Computed values

crystal & space group & system & functional & remark & average volume per atom [A^3/atom] & expt. \\
\hline
half-Heusler HfPtGe & - & +1.2% [001] uniaxial strain & rSCAN & - & 19.3 & - \\
InY4Ga3 & P4/mmm & - & PET-OMat-S (machine-learned potential) & - & 23.9 & - \\
Si2CSn & Fmm2 & - & r2SCAN & - & 18.7 & - \\
TaAl3 & Pm-3m & - & r2SCAN & - & 15.7 & TaAl3 (I4/mmm): volume = 15.75 Å³/atom (293 K, diffraction) \\
L10 AuCu & P4/mmm & -1.6% uniaxial strain along [001] & PET-OMat-S (machine-learned potential) & - & 14.9 & unstrained AuCu (P4/mmm): volume = 14.39 Å³/atom (diffraction) \\
Rh2PtIn & P4/mmm & - & PET-OMat-S (machine-learned potential) & - & 15.9 & - \\
Y4FeRuNi2 & I4/mmm & - & PET-OMat-S (machine-learned potential) & - & 19.2 & - \\
Hf2SnS6 & P-3m1 & at 1.5 GPa & SCAN+rVV10 & - & 21.5 & - \\
Ga5P4Sb & Imm2 & - & PBEsol & - & 21.6 & - \\
In2O3 & P63/mmc & at 6 GPa & BLYP & - & 14.1 & In2O3 (R-3c) at ambient pressure: volume = 12.61 Å³/atom (diffraction) \\
BaWF6 & R-3m & - & r2SCAN & doubtful: a missing or small moment may come from starting with too little spin, or none & 14.9 & - \\
Heusler Co2MnGa & Fm-3m & +2% biaxial strain parallel to (111) & PET-OMat-S (machine-learned potential) & - & 11.9 & - \\